First-principles data

coesite (SiO2) by r²SCAN → highest vibration at Γ, without the longitudinal shift 1226 cm⁻¹, share of the strongest infrared line between 770 and 1250 cm⁻¹ in the strength of all 22 %, strength of the strongest infrared line between 770 and 1250 cm⁻¹ 568 km/mol per formula unit, strength per volume of all the infrared lines between 770 and 1250 cm⁻¹ 53.70 km/mol per Å³, strongest infrared line between 770 and 1250 cm⁻¹ 1069 cm⁻¹ [measured: SiO2 (rutile (stishovite), P42/mnm): highest zone-centre phonon = 967 cm⁻¹ (Raman scattering)]
hexagonal VRuSi (P63/mmc, No. 194) by r²SCAN → highest vibration at Γ, without the longitudinal shift 366 cm⁻¹, bulk modulus under hydrostatic pressure 226 GPa
Tb4YN3 (R-3m) by r²SCAN → highest vibration at Γ, without the longitudinal shift 499 cm⁻¹, lowest optical vibration 28 cm⁻¹, frequency of Y in step with its own copies 65 cm⁻¹
orthorhombic CoBe2Al4 (Cmcm, No. 63) by r²SCAN → highest vibration at Γ, without the longitudinal shift 541 cm⁻¹, lowest optical vibration 23 cm⁻¹, root-mean-square frequency of the vibrations 293 cm⁻¹
luzonite-type InGa3As4 by r²SCAN → highest vibration at Γ, without the longitudinal shift 251 cm⁻¹
orthorhombic BaNi2P4 (Immm, No. 71) by r²SCAN → highest vibration at Γ, without the longitudinal shift 460 cm⁻¹, lowest optical vibration 85 cm⁻¹, frequency of Ba in step with its own copies 93 cm⁻¹
orthorhombic K2ReN3 (Cmcm, No. 63) by r²SCAN+rVV10 → highest vibration at Γ, without the longitudinal shift 1126 cm⁻¹, strongest Raman line between 120 and 400 cm⁻¹ 210 cm⁻¹, scattering efficiency of the strongest Raman line between 120 and 400 cm⁻¹ 3308.9 10⁻⁹ per cm and steradian, share of the strongest Raman line between 120 and 400 cm⁻¹ in the spectrum's area 31 %, scattering efficiency of all the Raman lines between 120 and 400 cm⁻¹, longitudinal ones aside 3574.6 10⁻⁹ per cm and steradian
tetragonal BaPt2As (I41/amd, No. 141) by r²SCAN+rVV10 → highest vibration at Γ, without the longitudinal shift 326 cm⁻¹, lowest optical vibration -40 cm⁻¹
cubic Ba2CuTaO6 (Fm-3m, No. 225) by r²SCAN+U → highest vibration at Γ, without the longitudinal shift 752 cm⁻¹, share of the strongest infrared line in the strength of all 54 %, strength of the strongest infrared line 9202 km/mol per formula unit, strength per volume of all the infrared lines 130.33 km/mol per Å³, frequency of the strongest infrared line 243 cm⁻¹
tetragonal ThTiO4 (I41/amd, No. 141) by r²SCAN+U → highest vibration at Γ, without the longitudinal shift 832 cm⁻¹, share of the strongest infrared line in the strength of all 46 %, strength of the strongest infrared line 3457 km/mol per formula unit, strength per volume of all the infrared lines 83.86 km/mol per Å³, frequency of the strongest infrared line 642 cm⁻¹
kusachiite (Bi2CuO4) by r²SCAN+U → highest vibration at Γ, without the longitudinal shift 586 cm⁻¹, share of the strongest infrared line in the strength of all 43 %, strength of the strongest infrared line 2348 km/mol per formula unit, strength per volume of all the infrared lines 52.17 km/mol per Å³, frequency of the strongest infrared line 458 cm⁻¹ [measured: Bi2CuO4 (P4/ncc): highest zone-centre phonon = 589 cm⁻¹ (film, 700 nm, 295 K, Raman)]
CuCl2 (Pbca) by r²SCAN → highest vibration at Γ, without the longitudinal shift 307 cm⁻¹, share of the strongest infrared line in the strength of all 42 %, strength of the strongest infrared line 109 km/mol per formula unit, strength per volume of all the infrared lines 3.91 km/mol per Å³, frequency of the strongest infrared line 249 cm⁻¹
LaSc2Te4 (Cmcm) by r²SCAN+rVV10 → highest vibration at Γ, without the longitudinal shift 224 cm⁻¹, lowest optical vibration -27 cm⁻¹
Cu2HfO3 (P63/mcm) by r²SCAN+U → highest vibration at Γ, without the longitudinal shift 770 cm⁻¹
orthorhombic La3Lu5Pd4 (Pmm2, No. 25) by r²SCAN → highest vibration at Γ, without the longitudinal shift 164 cm⁻¹, lowest optical vibration 26 cm⁻¹, frequency of La in step with its own copies 65 cm⁻¹
ZrTiO4 (I41/amd) by r²SCAN+U → highest vibration at Γ, without the longitudinal shift 911 cm⁻¹, share of the strongest infrared line in the strength of all 46 %, strength of the strongest infrared line 3935 km/mol per formula unit, strength per volume of all the infrared lines 114.55 km/mol per Å³, frequency of the strongest infrared line 674 cm⁻¹ [measured: ZrTiO4 (zirconium titanate, Zr/Ti disordered, Pbcn): highest zone-centre phonon = 790 cm⁻¹ (powder, Raman spectroscopy)]